Formula  Symmetry  System  expt.  Method  Remark  Result
MgHg2ZnTe4  Pmm2  on the lattice of CdHg2ZnTe4  -  evGW0@r²SCAN  -  calculated smallest valence-to-conduction band gap at the same k-point 1.149 eV
magnesium monoxide  R-3m  -  MgO (NaCl type, Fm-3m): band gap 8.0 eV  DD-r²SCANH  -  calculated smallest valence-to-conduction band gap at the same k-point 7.822 eV
2H-stannic sulfide  -  +1.6% biaxial strain in the (10-10) plane, other dimensions held  unstrained SnS2 (P-3m1): smallest direct gap 2.88 eV (optical measurement)  HSE06+D3  -  calculated smallest valence-to-conduction band gap at the same k-point 2.783 eV; strain energy E_s 2.623 meV/atom; average in-plane stress (tensile positive) 1.181 GPa
Hf4GeSn3  P-43m  on the lattice of Pb4GeSn3  -  AM05  doubtful: the gap is so narrow that the bands may be crossed or inverted  calculated smallest valence-to-conduction band gap at the same k-point 0.136 eV
BNT  R3  -  Bi0.5Na0.5TiO3 (rhombohedral perovskite, R3c): band gap 3.07 eV (powder, UV-vis absorption)  MGGAC  -  calculated smallest valence-to-conduction band gap at the same k-point 3.443 eV
KLa2NbO6  C2/m  +1.5% biaxial strain in the (010) plane  -  r²SCAN+D3(BJ)  -  calculated smallest valence-to-conduction band gap at the same k-point 4.168 eV
ZrTiGe2O8  Immm  -  -  DD-r²SCANH  -  calculated smallest valence-to-conduction band gap at the same k-point 3.847 eV
B2Al2PSb2As  C2  -  -  r2SCAN  -  calculated smallest valence-to-conduction band gap at the same k-point 0.535 eV
LaAuO2  R-3m  +1.5% biaxial strain in the (0001) plane  -  HSE06  -  calculated smallest valence-to-conduction band gap at the same k-point 3.739 eV; strain energy E_s 4.400 meV/atom; average in-plane stress (tensile positive) 2.392 GPa
CdInPS  R3m  +1.2% uniaxial strain along [0001]  -  PBEsol0  -  calculated smallest valence-to-conduction band gap at the same k-point 2.004 eV
3R-copper(I) gallium oxide  -  at 10 GPa  CuGaO2 (Pna21): optical gap 1.47 eV (at an unstated temperature, by diffuse reflectance, on a powder)  HSE06  -  calculated smallest valence-to-conduction band gap at the same k-point 3.928 eV
Fr2AgGaF6  Fm-3m  +1.5% biaxial strain in the (111) plane, other dimensions held  -  HSE06  -  calculated smallest valence-to-conduction band gap at the same k-point 4.859 eV; strain energy E_s 2.261 meV/atom; average in-plane stress (tensile positive) 1.274 GPa